Simulation summary

formula  symmetry  theory  result  experimental value
Y4Mg5Ag  No. 12  r2SCAN  Drude plasma frequency 2.93 eV; rms band velocity at the Fermi level 3.44 ×10⁵ m/s; figure of merit ρ0λ 22.2 ×10⁻¹⁶ Ω m²; ωp,min 2.51 eV; ωp,max 3.41 eV; electrical resistivity times electron mean free path (ρ·λ) for transport along the best axis 18.1 ×10⁻¹⁶ Ω m²  -
RbMnF4  P21/c  r²SCAN+U  volume 15.3 Å3/atom  volume = 15.33 Å³/atom (293 K, diffraction)